First-principles data

GGA-PBEsol predicts that Ca2SnVO6 (P4/mmm) has a volumetric mass density of 4.832 g/cm³, a ⟨dNN⟩ of 2.063 Å, a unit-cell edge length a of 3.899 Å, a c-axis length of 7.816 Å and an average distance from the Sn site to its 6 nearest neighbors of 1.982 Å. GGA-PBEsol predicts that NbMo3C2N2 (Pmm2) has a calculated E_gap of 0.00 eV. MACE-MPA-0 (machine-learned potential) gives PtPdFe2 (C2/m) an average volume per atom of 14.2 Å3/atom. GGA-PBE gives LiAlO2 (P63/mmc) a lowest optical phonon frequency at Γ (imaginary shown as negative) of -227.0 1/cm, an average high-frequency dielectric constant of 3.029, a n∞ (orientational average) of 1.740 and a birefringence n∥ − n⊥ relative to the optic axis of -0.087. Experiment gives LiAlO2 (phase not stated) a refractive index of 1.606 (at 589 nm, along c). GGA-PBEsol predicts that ordered Ga1.5Al0.5NP (Cmm2) (+3.6% biaxial (001) strain at constant perpendicular cell length) (remark: without LO-TO splitting) has a maximum zone-center phonon frequency (no LO-TO splitting) of 482 1/cm. GGA-PBEsol predicts that Li6CSe (P-6m2) (constrained to the Li6CS lattice) has a N(E) within ~0.2 eV of EF of 0.107 states/eV per atom. DFT-LDA gives a 2D form of ordered W0.5Mo0.5Se0.5STe0.5 (uniaxial ε = +1.6% along the shortest lattice translation) (remark: doubtful) an ionization potential (IP) of 6.12 eV. HSE06@PBE predicts that ordered Mg0.25Zn0.75O (I-42m) ((100) in-plane biaxial strain of +3%) has a calculated lowest direct bandgap of 2.840 eV. Experiment gives Mg0.25Zn0.75O (alloy, P63mc) a band gap of 3.83 eV (film, optical absorption). PW91 gives PtAl2 (I4/mmm) an average volume per atom of 15.5 Å3/atom. As measured, PtAl2 (Fm-3m) has a volume of 17.20 Å³/atom (diffraction). r²SCAN predicts that double perovskite Cs2InBiBr6 (Fm-3m) has a Poisson's ratio (Voigt–Reuss–Hill average) of 0.309, a speed of sound (longitudinal, polycrystalline) of 2.444 km/s, a transverse acoustic velocity vT in polycrystalline form of 1.286 km/s and a Debye temperature ΘD from the average sound velocity of 124.0 K. PET-OMat-S (machine-learned potential) predicts that HfAl (P-6m2) has a ΔEf of -0.21 eV atom⁻¹. In the lab, HfAl (Cmcm) shows a formation enthalpy of -79.79 kJ/mol, or -0.4135 eV/atom (direct synthesis calorimetry). PET-OMAD-S+D3(BJ) (machine-learned potential) predicts that ordered SnS1.25Se0.75 (Cm) (under uniaxial strain of -1.5% in the [010] direction) has a strain energy of 1.592 meV atom⁻¹ and a uniaxial normal stress (compression negative) of -1.567 GPa.